Simulation summary

PBE gives cubic cobalt antimony sulfide (P213) an average volume per atom of 16.7 A^3/atom. As measured, CoSbS (Pmn21) has a volume of 17.15 Å³/atom (diffraction). r2SCAN+rVV10 predicts that orthorhombic Ca2AuN (Cmcm) has an average volume per atom of 19.4 A^3/atom. Experimentally, it has a volume of 19.89 Å³/atom (diffraction). r²SCAN predicts that tetragonal TbNi2Sb2 (I4/mmm) has an average volume per atom of 19.4 A^3/atom. PBE gives RbNbN2 (R-3m) an average volume per atom of 14.8 A^3/atom. r²SCAN gives monoclinic Sr2Ni3Sb2O12 (C2/m) an average volume per atom of 13.2 A^3/atom. r2SCAN+U gives monoclinic FeP2O7 (C2) an average volume per atom of 11.6 A^3/atom. r2SCAN0 predicts that cubic sodium hexafluorophosphate (Fm-3m) has an average volume per atom of 14.4 A^3/atom. As measured, it has a volume of 13.79 Å³/atom (diffraction). PBE gives tetragonal YMg3NiSi2 (P4/nmm) an average volume per atom of 18.8 A^3/atom.